Computed values

Formula, Symmetry, System, Method, V/N [Å3/atom], experiment
Ti, P6/mmm, -, GFN1-xTB (tight binding), 18, Ti (P63/mmc): volume 17.66 Å³/atom (diffraction)
In4GaAsSb4, R-3m, -, r²SCAN, 26, -
Cl8TiZr, "P2, No. 3", -, DFT-LDA, 24, -
La2Si3Y2, "P-6m2, No. 187", at a pressure of 1.5 GPa, PET-OMat-S (machine-learned potential), 31, -